{"compound": "hafnium silicate", "space_group": "P6_3mc", "method": "TPSS", "theoretical direct gap Eg,dir [eV]": 5.120}
{"compound": "α-tin selenide", "system": "two-dimensional crystal, N = 3 layers", "method": "r2SCAN+rVV10", "theoretical direct gap Eg,dir [eV]": 1.404, "measured": "bulk SnSe (orthorhombic layered, Pnma): smallest direct gap 1.06 eV (single crystal, 300 K, spectroscopic ellipsometry)"}
{"compound": "AlBN2", "space_group": "R3m", "method": "HSE06@PBE", "theoretical direct gap Eg,dir [eV]": 5.384}
{"compound": "cubic boron nitride(110) slab", "system": "7.7 Å slab", "method": "HSE03", "theoretical direct gap Eg,dir [eV]": 4.283, "measured": "BN (hexagonal (h-BN), P63/mmc): smallest direct gap 6.45 eV (film, doped, 300 K, photocurrent excitation spectroscopy)"}
{"compound": "Hg2CdTe3", "system": "film, in (010) orientation,, ~14 Å thick ({110} of the parent cubic lattice), outermost Te replaced by S", "method": "GGA-PBE", "theoretical direct gap Eg,dir [eV]": 0.282}
{"compound": "O3-NaCoO2", "space_group": "R-3m", "system": "(11-20) surface, 10.1 Å film", "method": "r²SCAN", "theoretical direct gap Eg,dir [eV]": 0.537}
{"compound": "β-Sn3N4", "space_group": "P63/m", "system": "(0001) surface, 8.6 Å film", "method": "HSE", "theoretical direct gap Eg,dir [eV]": 1.047, "measured": "bulk Sn3N4 (γ, spinel, Fd-3m): band gap 1.6 eV (direct, approximate)"}
{"compound": "Ga2Al3P2As3", "space_group": "Imm2", "method": "GGA-PBEsol", "theoretical direct gap Eg,dir [eV]": 1.282}
{"compound": "Li4AgCuSb2", "space_group": "R3m", "system": "(11-20) surface, 11.5 Å film", "method": "vdW-DF-C09", "theoretical direct gap Eg,dir [eV]": 0.160}
{"compound": "FeSi-type RuSi", "space_group": "P213", "method": "HSE", "remark": "doubtful: the step to a band edge, which was taken from another method's bands, may not hold here", "theoretical direct gap Eg,dir [eV]": 0.739, "measured": "band gap 0.26 eV (electrical transport)"}
{"compound": "indium nitride", "system": "film, in (110) orientation,, roughly 11 Å in thickness, outermost In sites occupied by Ga", "method": "HSE06@PBE", "theoretical direct gap Eg,dir [eV]": 0.936}
{"compound": "AlGa2P3", "space_group": "P3m1", "method": "HSE06@PBE", "theoretical direct gap Eg,dir [eV]": 2.832}
{"compound": "TiSnS4", "system": "(110) film, about 8 Å thick (on the ordered crystal's own axes), with Te for the outermost S", "method": "HSE", "theoretical direct gap Eg,dir [eV]": 0.772}
{"compound": "Sn2S3Se", "space_group": "Cm", "method": "DFT-LDA", "theoretical direct gap Eg,dir [eV]": 0.992}
{"compound": "ZnP2", "system": "(001) film, about 14 Å thick", "method": "AM05", "theoretical direct gap Eg,dir [eV]": 1.905}
{"compound": "SnBaS2(010) slab", "space_group": "P2_1/c", "system": "6.0 Å slab", "method": "GGA-PBEsol", "theoretical direct gap Eg,dir [eV]": 1.961, "measured": "bulk SnBaS2 (monoclinic, P21/c): band gap 2.4 eV"}
{"compound": "Pb3S2Se", "space_group": "C2/m", "method": "GGA-PBE", "theoretical direct gap Eg,dir [eV]": 0.451}
{"compound": "arsenic triselenide", "space_group": "P2_1/c", "method": "HSE", "theoretical direct gap Eg,dir [eV]": 1.788, "measured": "As2Se3 (phase not stated): smallest direct gap 2.0 eV (single crystal, 300 K, optical absorption)"}
{"compound": "3R-molybdenum disulfide", "system": "two-dimensional crystal, N = 4 layers", "method": "r²SCAN", "theoretical direct gap Eg,dir [eV]": 1.647}
{"compound": "wurtzite mercury selenide(11-20) slab", "system": "4.3 Å slab", "method": "HSE", "theoretical direct gap Eg,dir [eV]": 2.204, "measured": "bulk HgSe (F-43m): band gap 0.0 eV (zero-gap material)"}
{"compound": "α-CsCl", "space_group": "Pm-3m", "system": "(110) surface, 8.6 Å film", "method": "HSE06@PBE", "theoretical direct gap Eg,dir [eV]": 5.557, "measured": "bulk CsCl (CsCl type, Pm-3m): band gap 8.3 eV (mostly low-temperature values)"}
{"compound": "CuPt-ordered In2AsSb", "space_group": "R3m", "system": "(11-20) surface, 4.5 Å film", "method": "HSE", "theoretical direct gap Eg,dir [eV]": 2.114, "measured": "InAs0.50Sb0.50 (alloy, zinc blende, F-43m): band gap 0.11 eV (film, 5 K, magneto-infrared transmission)"}
{"compound": "hafnium oxide(100) slab", "space_group": "Pca2_1", "system": "7.8 Å slab", "method": "HSE06@PBE", "theoretical direct gap Eg,dir [eV]": 5.919, "measured": "bulk HfO2 (monoclinic, P21/c): smallest direct gap 5.61 eV (powder, 300 K, diffuse reflectance)"}
{"compound": "lanthanum lutetium oxide(001) slab", "space_group": "P2_1/m", "system": "13.3 Å slab", "method": "PBE+D4", "theoretical direct gap Eg,dir [eV]": 2.739, "measured": "bulk LaLuO3 (perovskite, Pnma): optical gap 5.6 eV"}